* tetragonal stannic oxide (SnO₂) (space group P4₂/nmc, #137), using the ZrO₂ cell parameters: DFT (PBEsol) hole mass (harmonic mean over directions) 1.109 m_e
* orthorhombic Sr₂HfZrO₆ (space group Pmm2, #25), under an applied pressure of 3 GPa: optB88-vdW (remark: doubtful: this method may have relaxed the cell to another structure than the given one) calculated band gap 3.4 eV
* cubic titanium (Ti) (space group Im3̄m, #229): SCAN density of states within about 0.2 eV of the Fermi level 2.177 states/eV per atom, mean Fermi velocity 3.064 10⁵ m/s
* trigonal Cr₂HfCN₂ (space group P3m1, #156): DFT (PBE) volume 10 Å³ per atom
* rhombohedral Hg₅Sn (space group R32, #155), uniaxially strained by +3% along [0001]: DFT (PBE) density of states within about 0.2 eV of the Fermi level 0.349 states/eV per atom
* rock-salt AlAs (space group Fm-3m), +3% biaxial strain in the (001) plane: LAK volume 19 Å³ per atom; vs lab value: unstrained AlAs (F-43m): volume 22.67 Å³/atom (diffraction)
* rhombohedral Ti₄C₃ (space group R3m, #160), uniaxially strained by -1% along [0001]: GFN1-xTB (tight binding) energy relative to the unstrained cell 1.010 meV/atom, uniaxial stress, positive in tension -2.998 GPa
* trigonal CdAl₂HfO₆ (space group P3̄m1, #164), (0001)-plane biaxial strain: +3%: DFT (PBE) strain normal to the (0001) plane -2.689 %
* CdCl2, sheet: SCAN mean in-plane Young's modulus of the sheet 32.53 N/m
* monoclinic Pd₃NiGe₄ (space group Pm, #6), under an applied pressure of 7.5 GPa: DFT (PBE) calculated band gap 0.0 eV
* CdSnSe2 (space group P-6m2): r2SCAN+rVV10 volume 34 Å³ per atom
* orthorhombic In₃AlSb₄ (space group Pmm2, #25): DFT (PBE) density 5.113 g/cm³, mean distance to the nearest neighbour 2.786 Å, lattice constant a 4.619 Å, lattice constant b 9.253 Å, lattice constant c 6.523 Å, mean distance from the Sb site to its 4 nearest neighbours 2.830 Å